Calculations on hexagonal Y2Ag2Te in P-6m2 (keeping the Y2Cu2Te lattice) with MN15-L yield a computed band gap of 0.00 eV.
With hybrid DFT (HSE06), we obtain for orthorhombic Ca2Au3Ga in Pmm2 a bulk modulus of 59 GPa.
With hybrid DFT (HSE06), we obtain for CdSn3TeSSe2 in Amm2 (remark: doubtful: it includes the strain energy of another functional's geometry) an energy of formation of -0.37 eV/atom.
Calculations on orthorhombic Mo2TiSi3 in Amm2 (uniaxial [010] strain of -1.5%) with hybrid DFT (HSE06) yield a computed band gap of 0.00 eV.
With DFT (r2SCAN), we obtain for tetragonal PdNiCu4 in P4/mmm a density of states within about 0.2 eV of the Fermi level of 0.443 states/eV per atom, a Drude plasma energy (mean over directions) of 6.351 eV, a Drude plasma energy (in the basal plane) of 6.444 eV, a Drude plasma energy (along c) of 6.163 eV, a resistivity times mean free path, ρλ (mean over directions) of 8.325 10⁻¹⁶ Ω m² and a resistivity times mean free path, ρλ (in the basal plane) of 7.623 10⁻¹⁶ Ω m².
Calculations on monoclinic AlNbO4 (aluminum niobate) in P2/c (under biaxial strain of +1% in the (100) plane) with DFT-LDA yield an energy relative to the unstrained cell of 1.219 meV/atom and a mean in-plane stress, positive in tension of 2.329 GPa.
With hybrid DFT (HSE06), we obtain for cubic MgY2Zn in Fm-3m a volume of 25.2 Å³/atom.
With hybrid DFT (HSE06), we obtain for ZrTiAu8 in P4/m (remark: without LO-TO splitting) a top optical phonon of 207 cm-1.
With MACE-MPA-0 (machine-learned potential), we obtain for trigonal CoAuIn3 in P3m1 an elastic constant C44 of 34.02 GPa, a Poisson's ratio (Hill average) of 0.325, a longitudinal speed of sound in a polycrystal of 3.638 km/s, a transverse speed of sound in a polycrystal of 1.853 km/s and an elastic Debye temperature of 227.3 K.
Calculations on wurtzite indium phosphide (uniaxial [11-20] strain of -2.4%) with MACE-MPA-0 (machine-learned potential) yield a lowest optical phonon at the zone centre (negative if imaginary) of 58.72 cm⁻¹.
Calculations on tetragonal Sr5SSe4 in I4/mmm (at a pressure of 3 GPa) with DD-r2SCANH yield a computed band gap of 3.72 eV.
Calculations on monoclinic HfRuIBr5 in Cm with r2SCAN+D3(BJ) yield an energy of formation of -1.27 eV/atom.
With PET-OMAD-S (machine-learned potential), we obtain for BaMgSn2Te4 in P2/m a shear modulus (Hill average) of 20.11 GPa, a Young's modulus (Hill average) of 51.11 GPa, a Poisson's ratio (Hill average) of 0.271, a longitudinal speed of sound in a polycrystal of 3.341 km/s, a transverse speed of sound in a polycrystal of 1.874 km/s and an elastic Debye temperature of 193.7 K.
Calculations on monoclinic Ag2CO3 (silver carbonate) in P21/m (at a pressure of 5 GPa) with DFT (r2SCAN) yield a lattice constant a of 3.028 Å, a lattice constant b of 9.511 Å, a lattice constant c of 4.810 Å, a density of 6.611 g/cm³, a mean distance to the nearest neighbour of 1.599 Å and a shortest distance from C to its first shell of neighbours of 1.278 Å. Experimentally, Ag2CO3 (P21/m) has a = 4.852, b = 9.549, c = 3.254 Å (295 K, synchrotron X-ray powder diffraction, on the paper's own axes). Experimentally, Ag2CO3 (P21/m) at ambient pressure has a density of 6070 kg/m³.
Calculations on monoclinic Al2AsPSe8 in C2 with SevenNet-0+D3(BJ) (machine-learned potential) yield a volume of 24.9 Å³/atom.
With hybrid DFT (HSE06), we obtain for Cd5HgSe4Te2 in P3m1 a computed smallest direct gap of 0.583 eV.
With DFT-LDA, we obtain for orthorhombic Al2NP in Pmc21 a mean electron mass of 0.26 m_e.
With hybrid DFT (HSE06), we obtain for cubic ScNi in Pm-3m a density of states within about 0.2 eV of the Fermi level of 0.477 states/eV per atom and a mean Fermi velocity of 8.432 10⁵ m/s.
Calculations on ZrS in P-62m with DFT-LDA yield a density of states within about 0.2 eV of the Fermi level of 0.327 states/eV per atom.
Calculations on ZrV2Ga4 in I4/mmm with hybrid DFT (HSE06) yield an energy of formation of -0.49 eV/atom.
Calculations on monoclinic Gd6As2PSb3 in C2/m with DFT (PBEsol) (remark: without LO-TO splitting) yield a top optical phonon of 240 cm-1.
Calculations on tetragonal LaCu2AsP in I4mm (keeping the LaRu2AsP lattice) with DFT (PBEsol) yield a resistivity times mean free path, ρλ (along c) of 9.982 10⁻¹⁶ Ω m².
With LAK, we obtain for tetragonal Ge3Si in P-4m2 (at a pressure of 2 GPa) (remark: doubtful) a mean electron mass of 0.14 m_e.
With DFT (PBEsol), we obtain for rhombohedral LiAlSn2O6 in R3 a volume of 10.6 Å³/atom.